Calculations on Si2GeO6 (space group C2, No. 5) ((010) plane strained biaxially by +0.8%) with GGA-PBE yield a lowest optical phonon at the zone centre (negative if imaginary) of 111.0 cm⁻¹.
As measured, CuBr (F-43m) has a density of 5.17 g/cm³ (zincblende) and a = 5.69 Å (γ, cubic). Calculations on zinc-blende CuBr with r²SCAN yield a density of 5.266 g/cm³, a mean distance to the nearest neighbour of 2.449 Å, a lattice constant a of 5.656 Å and a mean distance from the Br site to its 4 nearest neighbours of 2.449 Å.
Experimentally, unstrained WSe2 (2H hexagonal, P63/mmc) has a = 3.282, c = 12.96 Å (quoted from earlier work). Experimentally, unstrained WSe2 (hexagonal, P63/mmc) has a density of 9 g/cm³. With PBE+D3(BJ), we obtain for 2H-WSe2 ((0001) plane strained biaxially by +3%) a lattice constant a of 3.379 Å, a lattice constant c of 12.65 Å, a density of 9.076 g/cm³, a mean distance to the nearest neighbour of 2.555 Å, a shortest distance from Se to its first shell of neighbours of 2.555 Å and a longest distance from Se to its first shell of neighbours of 2.555 Å.
With r²SCAN, we obtain for the iridium platinum germanide IrPtGe2 (space group Pmc21, No. 26) (-3.6% (010) biaxial strain, out-of-plane dimension fixed) a density of states within about 0.2 eV of the Fermi level of 0.137 states/eV per atom.
With DFT-LDA, we obtain for Fe2NiCu intermetallic (space group Cm, No. 8) a density of states within about 0.2 eV of the Fermi level of 0.951 states/eV per atom, a mean Fermi velocity of 2.663 10⁵ m/s, a spin polarisation near the Fermi level of -14.33 % and a largest spin moment on one atom of 2.158 μB.
Calculations on GaAlAsSb (space group R3m) (-2% biaxial strain in the (10-10) plane) with GGA-PBEsol (remark: without LO-TO splitting) yield a top optical phonon of 337 cm⁻¹.
Calculations on SiGe (space group Ama2, No. 40) (+2% [010] uniaxial strain, lateral dimensions fixed) with Tersoff (force field) yield an energy relative to the unstrained cell of 3.664 meV/atom and a uniaxial stress, positive in tension of 2.732 GPa.
Calculations on CuGaO2 (space group R3m) with MACE-MPA-0 (machine-learned potential) yield a shear modulus (Hill average) of 24.98 GPa, a Young's modulus (Hill average) of 68.99 GPa, an elastic constant C11 of 188.2 GPa, an elastic constant C12 of 128.9 GPa, an elastic constant C13 of 63.67 GPa and an elastic constant C33 of 89.74 GPa.
With r²SCAN, we obtain for the tin carbide Sn3C5 (space group P-43m, No. 215) a density of states at the Fermi level of 0.115 states/eV per atom.
Calculations on Sc2Cr5B2C2 (space group Pbam, No. 55) with GGA-PBE yield a volume of 10 Å³ per atom.
Calculations on CuAu-ordered GaAlAs2 (space group P-4m2) (+3% uniaxial strain along [100], other dimensions held) with DFT-LDA yield a mean distance to the nearest neighbour of 2.446 Å, a shortest distance from As to its first shell of neighbours of 2.445 Å and a longest distance from As to its first shell of neighbours of 2.469 Å.
Calculations on the molybdenum tungsten oxide MoWO4 (space group Cmmm, No. 65) with WC yield a theoretical band gap of 0.0 eV.
Calculations on MnNi6Pt intermetallic (space group P4/mmm, No. 123) with MACE-MPA-0 (machine-learned potential) yield a bulk modulus of 196 GPa.
Calculations on the indium chromium bromide InCrBr3 (space group P21/c, No. 14) (-1.5% (001) biaxial strain, out-of-plane dimension fixed) with rev-vdW-DF2 (remark: doubtful: the gap is so narrow that the bands may be inverted) yield a hole mass (harmonic mean over directions) of 1.479 m_e.
With GGA-PBE, we obtain for RuCoIrPtSi8 (space group Pmm2, No. 25) ((001) plane strained biaxially by -2.4%) a volume of 15 Å³ per atom.
Calculations on the barium silicide Ba2Si (space group Pnma, No. 62) with PET-OMAD-S (machine-learned potential) yield a volume of 36 Å³ per atom.